Calculated properties

ZnN<sub>6</sub> (P2<sub>1</sub>/c, #14), +1% (100) biaxial strain by HSE06+D3(BJ) -> theoretical band gap 4.91 eV
YInO3 (Pnma), -1.6% biaxial strain in the (010) plane by LDA -> theoretical band gap 2.72 eV; vs experimental value: unstrained YInO3 (P63cm): band gap 3.8 eV (powder, diffuse reflectance edge)
CuCdLa<sub>2</sub> (Pm, #6), cell parameters taken from La<sub>2</sub>AuCu by r²SCAN+D3(BJ)-ATM+SOC -> theoretical band gap 0.00 eV
MgRb<sub>2</sub>CsBr<sub>5</sub> (Immm, #71), -1.5% (100) biaxial strain by DD-r²SCANH+SOC -> theoretical band gap 6.78 eV
Ag2InGaTe4 (I-4), at 8 GPa by evGW@r²SCAN -> theoretical band gap 1.65 eV; vs experimental value: AgGa0.5In0.5Te2 (alloy, I-42d): band gap 1.16 eV (film, 295 K, optical absorption edge)
Zn<sub>2</sub>OS (I-42d, #122), -1.2% (100) biaxial strain by HSE06 -> theoretical band gap 2.57 eV; vs experimental value: ZnO0.5S0.5 (alloy): band gap 2.6 eV (films by pulsed laser deposition and ALD)
Sn<sub>2</sub>Pb<sub>2</sub>SeTe<sub>3</sub> (R3m, #160), +1% (0001) biaxial strain by PBEsol0 (remark: doubtful: the cells may differ in a second way, such as a distortion that only some of them made, so their differences needn't come from the stated change) -> theoretical band gap 0.88 eV
Hg3Zn2S5 (R3m), on the lattice of Hg3Zn2Se5 by HISS+SOC -> theoretical band gap 1.14 eV
AlBP2 (R3m), +1% uniaxial strain along [0001] by WC -> theoretical band gap 0.44 eV
La2O2Se (I4/mmm) by HSE06 -> theoretical band gap 3.49 eV
chalcostibite copper antimony disulphide (Pnma, #62), -1.5% uniaxial strain parallel to [100] by DD-r²SCANH -> theoretical band gap 1.44 eV; vs experimental value: CuSbS2 (Pnma): band gap 1.5 eV (direct, p-type)
LaIr3Cu2 (P6/mmm) by HSE06 -> theoretical band gap 0.00 eV
K2CaSn2S4 (C2/m) by r²SCAN -> theoretical band gap 1.39 eV
hexagonal zinc monosulfide, -4.5% uniaxial strain parallel to [1-100] by HSE06 -> theoretical band gap 3.32 eV; vs experimental value: unstrained ZnS (2H, P63mc): band gap 3.91 eV (2 K, gap at Gamma)
Al<sub>4</sub>Ga<sub>2</sub>N<sub>3</sub>As<sub>3</sub> (Cm, #8), -0.8% uniaxial strain parallel to [100] by LDA -> theoretical band gap 0.00 eV
AgLaO<sub>3</sub> (Ama2, #40) by HSE06 -> theoretical band gap 2.73 eV